## NbTa2N3 (Imm2, orthorhombic), -1.2% biaxial strain in the (001) plane
DFT (r2SCAN) results
atomic volume: 11.3 A^3/atom

## AgCaAs (P63/mmc, hexagonal)
PET-OMat-S (machine-learned potential) results
atomic volume: 22.9 A^3/atom
expt.: AgCaAs (P-62m): volume 21.32 Å³/atom (diffraction)

## LaBiScAlO6 (I-4)
DFT (PBEsol) results
atomic volume: 11.8 A^3/atom

## Al2AsBi (P-4m2, tetragonal)
DFT (r2SCAN) results
atomic volume: 27.2 A^3/atom

## zincblende CdTe, -1.2% biaxial strain in the (001) plane
bond-order (force field) results
atomic volume: 33.7 A^3/atom
expt.: unstrained CdTe (F-43m): volume 34.01 Å³/atom (diffraction)

## Ta4C5 (I4/m), -2% biaxial strain in the (001) plane
SevenNet-l3i5 (machine-learned potential) results
atomic volume: 11.9 A^3/atom

## CdHgZn2S4 (Cm)
Stillinger-Weber (force field) results
atomic volume: 22.2 A^3/atom

## YLiSe2 (R-3m, rhombohedral)
PET-OMat-S (machine-learned potential) results
atomic volume: 23.3 A^3/atom

## HfTiC2 (R3m, rhombohedral)
DFT-LDA results
atomic volume: 13.9 A^3/atom

## SnCd2GeO6 (R3, rhombohedral)
PET-OMAD-S (machine-learned potential) results
atomic volume: 11.4 A^3/atom

## In2AgAu6Pd (P3m1, trigonal), at 1 GPa
DFT (PBE) results
atomic volume: 20.5 A^3/atom

## SnInCu (Cm, monoclinic)
PET-OMat-S (machine-learned potential) results
atomic volume: 22.2 A^3/atom